| Formula | Symmetry | Case | Theory | Remark | Result | lab value |
|---|---|---|---|---|---|---|
| Ba<sub>2</sub>ZnGa | P4/mmm, tetragonal | - | HSE06 | - | elastic constant C13 13.99 GPa; elastic constant C33 40.26 GPa; elastic constant C44 20.46 GPa; Poisson's ratio (Hill average) 0.200; longitudinal speed of sound in a polycrystal 3.046 km/s; transverse speed of sound in a polycrystal 1.865 km/s | - |
| NbTi3N4 | Pmmm | on the lattice of HfTi3N4 | r²SCAN | - | density of states within about 0.2 eV of the Fermi level 0.417 states/eV per atom | - |
| CdTl<sub>4</sub>Sb<sub>4</sub>Te | R3m, rhombohedral | - | optB88-vdW | - | energy of formation 0.08 eV/atom | - |
| ordered Na<sub>1.5</sub>Li<sub>1.5</sub>H<sub>2</sub>At | C222, orthorhombic | - | r2SCAN+D3(BJ) | - | energy of formation -0.69 eV/atom | - |
| VRu<sub>2</sub>Zn | P4/mmm, tetragonal | uniaxially strained by -1.5% along [110] | HSE06 | - | calculated band gap 0.00 eV | - |
| ordered Si<sub>0.5</sub>Ge<sub>0.125</sub>Sn<sub>0.375</sub> | P-43m, cubic | - | r²SCAN | - | energy of formation 0.14 eV/atom | - |
| ZnHfBi | P4/nmm, tetragonal | - | r²SCAN | - | volume 22.3 Å³/atom | - |
| BeO | Pm-3n, cubic | - | Tersoff (force field) | without LO-TO splitting | top optical phonon 1275 cm-1 | BeO (bromellite, P63mc): highest zone-centre phonon = 1097 cm⁻¹ (Raman) |
| LiO | P-62m, hexagonal | uniaxially strained by +3% along [1-100] | optB88-vdW | - | volume 8.6 Å³/atom | unstrained LiO (P63/mmc): volume = 8.37 Å³/atom (diffraction) |
| L21 ZrPd<sub>2</sub>In | - | - | optB88-vdW | - | lowest optical phonon at the zone centre (negative if imaginary) 92.65 cm⁻¹ | - |
| ordered Ba<sub>0.5</sub>Ca<sub>0.5</sub>Sr<sub>2</sub>InO | I4/mmm, tetragonal | - | r²SCAN | - | lowest optical phonon at the zone centre (negative if imaginary) 21.85 cm⁻¹ | - |
| YGaV<sub>2</sub>O<sub>8</sub> | I-4, tetragonal | cell parameters taken from YScV<sub>2</sub>O<sub>8</sub> | HSEsol | - | calculated band gap 3.15 eV | - |
| Al<sub>2</sub>GaBAs<sub>4</sub> | Pmm2, orthorhombic | - | PBEsol+D4 | - | volume 19.9 Å³/atom | - |
| ScHfAl | P4/nmm | - | HSE06 | - | density of states within about 0.2 eV of the Fermi level 0.678 states/eV per atom; elastic constant C11 79.74 GPa; elastic constant C12 91.57 GPa; elastic constant C13 48.33 GPa; elastic constant C33 164.0 GPa; elastic constant C44 16.63 GPa | - |
| Sb<sub>2</sub>Se<sub>2</sub>Te | R3m, rhombohedral | uniaxially strained by -3% along [0001] | r2SCANh | - | calculated smallest direct gap 0.576 eV | - |
| Ga4Se3S | P63mc | +1.2% biaxial strain in the (0001) plane | HSE06+D3(BJ) | - | calculated smallest direct gap 1.662 eV; energy relative to the unstrained cell 2.686 meV/atom; mean in-plane stress, positive in tension 1.533 GPa | - |
| CsNaOsO<sub>4</sub> | I-4, tetragonal | - | PET-OMat-S (machine-learned potential) | - | volume 24.6 Å³/atom | - |
| Sr2SH2 | I4/mmm | - | PBEsol | without LO-TO splitting | top optical phonon 961 cm-1 | - |
| PbTi<sub>2</sub>SnO<sub>6</sub> | Amm2, orthorhombic | +2.4% isotropic strain within the (001) plane | PBEsol | - | energy relative to the unstrained cell 5.588 meV/atom; mean in-plane stress, positive in tension 2.945 GPa | - |
| Sc2GeSb2Te7 | P-3m1 | -1% biaxial strain in the (0001) plane | LDA | - | energy relative to the unstrained cell 1.540 meV/atom; mean in-plane stress, positive in tension -0.801 GPa | - |
| NiHfN<sub>2</sub> | I4<sub>1</sub>/amd, tetragonal | - | HSE06 | not the ground state; doubtful | volume 10.3 Å³/atom | - |
| TaIr5 | Cmmm | +1.5% biaxial strain in the (001) plane, other dimensions held | r2SCAN+rVV10+SOC | - | density of states within about 0.2 eV of the Fermi level 0.581 states/eV per atom; energy relative to the unstrained cell 16.10 meV/atom; mean in-plane stress, positive in tension 11.44 GPa | - |
| beta-MgAgSb | - | +1.5% isotropic strain within the (100) plane | r²SCAN | - | volume 22.6 Å³/atom | unstrained MgAgSb (I-4c2): volume = 22.27 Å³/atom (diffraction) |
| La3Te2S | P-3m1 | at 2 GPa | HSE06 | - | density of states within about 0.2 eV of the Fermi level 0.511 states/eV per atom | - |